Calculated properties

When Nb3Pd2 (I4/mmm) is calculated with r²SCAN, the E_f is -0.3 eV atom⁻¹.
When In3AlN3As (Cm) is calculated with N12, the E_f is 0.1 eV atom⁻¹.
When Hf3N4 (trihafnium tetranitride) (R-3m) is calculated with HSE, the E_f is -1.6 eV atom⁻¹.
We ran SevenNet-l3i5 (machine-learned potential) on Ba2In2O5 (barium indium oxide) (I-42m) and found that its E_f is -2.0 eV atom⁻¹.
When Zn2Ge2P3As (C2) is calculated with r²SCAN+SOC, the E_f is -0.3 eV atom⁻¹.
When Ga2AlIn2As5 (R3m) is calculated with PET-OMat-S (machine-learned potential), the E_f is -0.3 eV atom⁻¹.
We ran DFT-LDA on CaTlO6Br (P312) and found that its E_f is -0.8 eV atom⁻¹.
We ran rSCAN on Cs2V2TeSSe4 (P1) (remark: doubtful: it includes the strain energy of another functional's geometry) and found that its E_f is -0.9 eV atom⁻¹.
When Hg6SSeTe4 (P3m1) is calculated with GGA-PBEsol, the E_f is -0.1 eV atom⁻¹.
We ran LAK on In2O3 (indium sesquioxide) (R3m) and found that its E_f is -1.9 eV atom⁻¹. As measured, In2O3 (bixbyite, Ia-3) has a formation enthalpy of -926 kJ/mol.
We ran r²SCAN on Ge2Si5C (Pmm2) and found that its E_f is 0.2 eV atom⁻¹.
We ran vdW-DF3-opt2 on Sn2PtSSe5 (P3m1) and found that its E_f is -0.3 eV atom⁻¹.
When Sn3Ge3S2Se2Te2 (Cm) is calculated with SG4, the E_f is -0.3 eV atom⁻¹.
When HfMoCu (P4/nmm) is calculated with HSE, the E_f is -0.1 eV atom⁻¹.
We ran MACE-MPA-0+D3(BJ) (machine-learned potential) on ZrTiHfS6 (Cm) and found that its E_f is -1.6 eV atom⁻¹.
When Hf3CP2 (Immm) is calculated with optB86b-vdW, the E_f is -1.1 eV atom⁻¹.
When MgPb2SnS4 (C2/m) is calculated with mBEEF (remark: doubtful: it includes the strain energy of another functional's geometry), the E_f is -0.7 eV atom⁻¹.
When VTa2W3 (P4/mmm) is calculated with optB88-vdW (remark: doubtful: it includes the strain energy of another functional's geometry), the E_f is -0.1 eV atom⁻¹.
We ran PET-OMat-S (machine-learned potential) on MgHg2Se2Te (Cm) and found that its E_f is -0.5 eV atom⁻¹.
We ran AM05 on LaZn (Imma) and found that its E_f is -0.3 eV atom⁻¹. Experiment gives LaZn (Pm-3m) a formation enthalpy of -0.3109 eV/atom (powder, 298 K, solution calorimetry in liquid tin).
When Ca2Al2Se5 (P-3m1) is calculated with r²SCAN+D3(BJ), the E_f is -1.5 eV atom⁻¹.
When MgHfRuRh (F-43m) is calculated with GGA-PBEsol, the E_f is -0.6 eV atom⁻¹.
When CoZnSb (F-43m) is calculated with MACE-MPA-0 (machine-learned potential), the E_f is -0.1 eV atom⁻¹.
We ran RPA@PBEsol on L12 TiAl3 (Pm-3m) (remark: doubtful: it includes the strain energy of another functional's geometry) and found that its E_f is -0.4 eV atom⁻¹. Experiment gives TiAl3 (γ, I4/mmm) a formation enthalpy of -142.3 kJ/mol.